DFT results

We ran DFT-PBE on a two-dimensional (2D) nanosheet of 4H-stannic sulfide (1 layer thick) and found that its calculated band-gap energy is 1.6 eV. As measured, bulk SnS2 (4-layer polytype, P63mc) has a band gap of 2.22 eV (optical absorption).
We ran DFT (r2SCAN) on the (101̄0) Hf₃CN₂ surface (P6₃22) (thickness t = 14.2 Å) and found that its density of states within about 0.2 eV of the Fermi energy is 0.372 states/eV per atom.
We ran DFT (LDA) on the Zr_In defect in CuInSSe (P3m1) (substituted fraction x = 1/9) (remark: doubtful: it includes the strain energy of another functional's geometry) and found that its energy of substitution is -1.0 eV.
When the Ge_Ga defect (site 5 of 5) in InGa₅P₂As₄ (P3m1) (substituted fraction x = 1/15) is calculated with PET-OMat-S (machine-learned potential), the energy of substitution is 1.0 eV.
When the Cu_Zn defect in zinc silicon nitride (P3m1) (substituted fraction x = 1/9) is calculated with DFT-PBE, the maximum spin magnetic moment on a single atom is 0.320 μ_B.
We ran HSE06@PBE on a two-dimensional (2D) nanosheet of In₂GaSe₃ (Cm) (1 layer thick) and found that its calculated band-gap energy is 2.3 eV.
When Sr2HfZrO6 (I4/m) is calculated with SevenNet-0 (machine-learned potential), the highest phonon frequency at q = 0 for the cell used in the calculation is 785.4 cm⁻¹.
We ran PET-MAD-S 1.6+D3(BJ) (machine-learned potential) on the Sn_Bi defect (site 2 of 2) in YScPt₂Bi₂ (P4̄m2) (substituted fraction x = 1/8) and found that its energy of substitution is -0.3 eV.